DFT results

Formula & Symmetry & Case & observed & Functional & Remark & Result \\
\hline
trigonal Na2CrO2 & P-3m1 & - & - & r2SCAN & - & mass per unit volume 3.22 g/cm³; ΔE vs. competing phases 82 meV per atom; atomisation energy per atom 4.01 eV atom⁻¹; electronic DOS g(EF) 0.07 per eV per atom \\
tetragonal GdAu3O6 & I4_1/a & gap: HSE06, wavelength: 1064, thickness: 500 & - & r2SCAN with independent particles and HSE06's gap & - & difference in optical absorption threshold between polarizations 0.01 eV; α at λ = 1064 nm 0.00 per μm; theoretical maximum solar cell efficiency for a film 500 nm thick 2.3 %; IPA optical dielectric constant 5.86; Abbe number 15.3 \\
triclinic HfWO5 & P-1 & - & - & r2SCANh & - & magnetic moment per atom 0.00 Bohr magnetons per atom \\
monoclinic Nb2O5 (niobia) & P2_1/c & - & Nb2O5 (P2/m): shear modulus = 58.5 GPa (polycrystal, 295 K, sonic resonance); Nb2O5 (phase not stated): Young's modulus = 150 GPa (ceramic, 293 K, hot pressed, approximate value) & r2SCAN & - & shear modulus of elasticity 64 GPa; Young's modulus (Y) 166 GPa \\
trigonal NaAg3Ti2S6 & P31m & - & - & r2SCAN+rVV10 & - & atomic volume 19.6 Å^3/atom \\
monoclinic Lu2O3 (lutetium(III) oxide) & C2/m & - & Lu2O3 (Ia-3): formation enthalpy = -1878 kJ/mol (powder, 298 K, combustion calorimetry) & r2SCAN0 & - & enthalpy of formation -3.83 eV atom⁻¹ \\
Ba2AuO3 & C2/m & - & - & r2SCAN+rVV10 & - & enthalpy of formation -2.13 eV atom⁻¹ \\
trigonal Fe2Co2NiAl & P-3m1 & - & - & phonons alone in PBEsol, with the spins held in order, at 300 K & - & phonon-limited electrical resistivity at room temperature 6.33 μΩ-cm; electron mean free path due to electron-phonon scattering at room temperature 21.6 nm \\
rhombohedral Na2NbN2 & R-3m & - & - & r2SCAN+rVV10, from the optical spectrum & - & intraband plasma energy ħω_p 3.04 eV \\
rhombohedral ZnAl2Si4P2S & R3m & - & - & r2SCAN & - & shear modulus of elasticity 53 GPa; Young's modulus (Y) 132 GPa \\
hexagonal GeSiBr (0001) & P6_3/mmc & - & - & r2SCAN & - & VBM depth below vacuum 5.31 eV \\
monoclinic NbSeBr3 & P2/c & - & - & r2SCAN+rVV10 & - & maximum directional lattice thermal conductivity at room temperature from the Boltzmann transport equation with r2SCAN 1.64 W m-1 K-1 \\
MgAu4Zn3 & P4/mmm & - & - & r2SCAN & - & electrical resistivity of a square nanowire 8 nm wide at room temperature (r2SCAN) 21.2 μΩ-cm \\
monoclinic GeTe2O8 & Cc & wavelength: 266, thickness: 1200, diameter: 40, bias: 3, gap: HSE06, bands: semilocal & - & HSE06, with r2SCAN's spin-orbit correction & - & theoretical band gap energy Eg of the photodiode material 3.47 eV \\
hexagonal GeSe (germanium(II) selenide) & P6_3mc & - & - & r2SCAN+rVV10 & - & magnetic moment per atom 0.00 Bohr magnetons per atom \\
rhombohedral Ga3AsSe3 (01-12) & R3m & - & - & r2SCAN+rVV10 & may be polar & surface energy σ 0.70 J m-2 \\
triclinic Ca9Sn3Si4O16I8 & P1 & - & - & a learned potential, quasi-harmonic to first order, on a structure that the potential relaxed and DFT didn't & - & average linear thermal expansion coefficient at room temperature (machine-learning potential) 17.5 10⁻⁶/K; MLIP-predicted mean CLTE, 300 K to 1000 K 18.3 10⁻⁶/K; Grüneisen γ (300 K, ML potential) 1.12; (∂P/∂T)_V at room temperature from a machine-learned interatomic potential 1.75 MPa/K \\
delafossite CuAlO2 & R-3m & temperature: 300 & thermal conductivity = 3.5 W/(m K) (delafossite, 298 K, bulk material) & Boltzmann equation in PET-MAD, on a structure that the potential relaxed and DFT didn't & - & relative coherence contribution to the lattice thermal conductivity at room temperature (BTE, machine-learned potential) 0.29 %; four-phonon scattering rate normalized to the total rate for heat-carrying phonons at room temperature (BTE with MLP force constants) 8.9 %; phonon mean free path at which the normalized cumulative κL reaches 0.5 (BTE with an MLFF, T = 300 K) 81.4 nm; κL along a at room temperature (MLIP, BTE) 52.15 W m-1 K-1; lattice thermal conductivity along the b axis at room temperature from the Boltzmann transport equation with a machine-learning potential 52.15 W m-1 K-1; c-axis lattice thermal conductivity at room temperature from the Boltzmann transport equation with a machine-learned potential 78.30 W m-1 K-1 \\
Fe2P-type Mn2P & P-62m & - & - & r2SCAN & the magnetic order is undecided & magnetic moment per atom 1.37 Bohr magnetons per atom \\
monoclinic Ti3SnO8 & Pm & - & - & B3LYP, of the electrons alone, at long wavelengths & - & birefringence magnitude 0.375; optical refractive index 2.174 \\
trigonal Cu2Mg5Cd3I18 & P321 & - & - & r2SCAN+rVV10 & - & magnetic moment per atom 0.00 Bohr magnetons per atom \\
ScSbO3 & Pnma & - & - & r2SCAN & - & bulk modulus B0 139 GPa \\
monoclinic BeAl2SiO6 & P2_1/c & - & - & r2SCAN & - & bulk modulus B0 216 GPa \\
ScAlB4 & P6/mmm & - & - & r2SCAN & - & bulk modulus B0 200 GPa \\